DFT-r2SCAN predicts that BaSnO3 (space group Pm-3m) (cubic perovskite structure) (remark: on a k-mesh that may miss the band edges) has a calculated band gap of 1.52 eV. When it is measured, the band gap is 2.99 eV (cubic perovskite, single crystal, 300 K, optical absorption). DFT-r2SCAN predicts that cleavage fracture on (001) planes in SiO2 (space group P41212) (α-cristobalite structure, cut between atomic planes 0.79 Å apart, with O outermost on both sides) (remark: on a k-mesh that may miss the band edges) has a calculated band-gap energy at an unrelaxed cleavage opening of 1.4 Å of 2.64 eV, a calculated band-gap energy at an unrelaxed cleavage opening of 1.9 Å of 2.05 eV, a calculated band-gap energy at an unrelaxed cleavage opening of 2.6 Å of 1.77 eV and a calculated band-gap energy at an unrelaxed cleavage opening of 3.6 Å of 1.70 eV. DFT-r2SCAN predicts that cleavage fracture on (100) planes in BN (space group F-43m) (cleaved between atomic layers 0.90 Å apart, one surface B-terminated and the other N-terminated) (remark: on a k-mesh that may miss the band edges) has a calculated band-gap energy at an unrelaxed cleavage opening of 1.05 Å of 0.00 eV, a calculated band-gap energy at an unrelaxed cleavage opening of 1.4 Å of 0.00 eV, a calculated band-gap energy at an unrelaxed cleavage opening of 1.9 Å of 0.00 eV, a calculated band-gap energy at an unrelaxed cleavage opening of 2.6 Å of 0.00 eV and a calculated band-gap energy at an unrelaxed cleavage opening of 3.6 Å of 0.00 eV. HSE06 on r²SCAN geometries predicts that Si3N4 (space group P31c) (α-Si3N4-type structure, sheared in the [0001] direction on (11-20) planes, other five stress components relaxed) (remark: the indices depend on the axes' setting, which may be turned 180° about c from the usual one; on a coarse k-mesh that may miss the band edges) has an Eg at the highest stress reached with r2SCAN of 4.11 eV. DFT-r2SCAN gives cleavage fracture on (211) planes in ScN (space group Fm-3m) (cleaved between atomic layers 0.92 Å apart, each surface terminated by both Sc and N) (remark: on a k-mesh that may miss the band edges) a calculated band-gap energy at an unrelaxed cleavage opening of 0.15 Å of 0.60 eV, a calculated band-gap energy at an unrelaxed cleavage opening of 0.3 Å of 0.54 eV, a calculated band-gap energy at an unrelaxed cleavage opening of 0.45 Å of 0.45 eV, a calculated band-gap energy at an unrelaxed cleavage opening of 0.6 Å of 0.33 eV, a calculated band-gap energy at an unrelaxed cleavage opening of 0.71 Å of 0.24 eV and a calculated band-gap energy at an unrelaxed cleavage opening of 0.8 Å of 0.16 eV. DFT-r2SCAN gives BaZrO3 (space group Pm-3m) (cubic perovskite, ideal tensile test along [111], cell free to relax under zero stress in the other components) (remark: on a k-mesh that may miss the band edges; past the first instability in r2SCAN) a calculated band gap at 7.5% tensile strain of 3.19 eV, a calculated band gap at 10% tensile strain of 2.98 eV, a calculated band gap at 12.5% tensile strain of 2.75 eV, a calculated band gap at 15% tensile strain of 2.53 eV, a calculated band gap at 17.5% tensile strain of 2.31 eV and a calculated band gap at 20% tensile strain of 2.09 eV. HSE06 on r²SCAN geometries predicts that CaO (space group Fm-3m) (under (111)[11-2] shear, all other stress components relaxed) (remark: past the first instability in r2SCAN; on a coarse k-mesh that may miss the band edges) has an Eg at the highest stress reached with r2SCAN of 3.54 eV. HSE06 on r²SCAN geometries predicts that SiC (space group F-43m) (compressed along the [110] axis, cell otherwise free to relax) (remark: past the first instability in r2SCAN; on a coarse k-mesh that may miss the band edges) has an Eg at the highest stress reached with r2SCAN of 0.00 eV. r²SCAN+rVV10 predicts that P (space group Cmce) (black-phosphorus-type structure, axes a < c < b, in tension along [100], other stresses relaxed) (remark: past the first instability in r2SCAN+rVV10; on a coarse k-mesh that may miss the band edges) has a band-gap energy at the r2SCAN+rVV10 stress maximum of 0.00 eV. DFT-r2SCAN gives BAs (space group F-43m) (under (001)[100] shear, all other stress components relaxed) (remark: on a k-mesh that may miss the band edges) a calculated Eg at 37.2% strain in shear of 0.00 eV, a calculated Eg at 38.5% strain in shear of 0.00 eV, a calculated Eg at 40.2% strain in shear of 0.00 eV and a calculated Eg at 42% strain in shear of 0.00 eV. DFT-r2SCAN predicts that cleavage fracture on (111) planes in CdSe (space group F-43m) (cleaved between atomic layers 2.65 Å apart, one surface Cd-terminated and the other Se-terminated) (remark: on a k-mesh that may miss the band edges) has a calculated band-gap energy at an unrelaxed cleavage opening of 0.15 Å of 0.95 eV, a calculated band-gap energy at an unrelaxed cleavage opening of 0.3 Å of 0.79 eV, a calculated band-gap energy at an unrelaxed cleavage opening of 0.45 Å of 0.58 eV, a calculated band-gap energy at an unrelaxed cleavage opening of 0.6 Å of 0.35 eV, a calculated band-gap energy at an unrelaxed cleavage opening of 0.8 Å of 0.00 eV and a calculated band-gap energy at an unrelaxed cleavage opening of 1.05 Å of 0.00 eV. HSE06 on r²SCAN geometries gives CuI (space group F-43m) (in tension along [110], other stresses relaxed) (remark: past the first instability in r2SCAN; on a coarse k-mesh that may miss the band edges) an Eg at the highest stress reached with r2SCAN of 2.53 eV.